compound	space group	system	method	calculated smallest direct gap [eV]	measured
Ag<sub>2</sub>H<sub>2</sub>PCl	Pm, monoclinic	under biaxial strain of -0.5% in the (100) plane	PBE+D3	1.029	-
KMgBi	P4/nmm, tetragonal	shear strain of +0.75% between the [100] and [001] directions	GGA-PBEsol	0.463	unstrained KMgBi (P4/nmm): band gap = 0.02 eV (single crystal, 5.2 K, scanning tunnelling spectroscopy)
cubic spinel cadmium indium oxide	-	fixed ZnIn<sub>2</sub>O<sub>4</sub> cell	HSE06@PBE	2.748	-
SrLa<sub>3</sub>As<sub>3</sub>S	P-6m2, hexagonal	-	HSE	1.542	-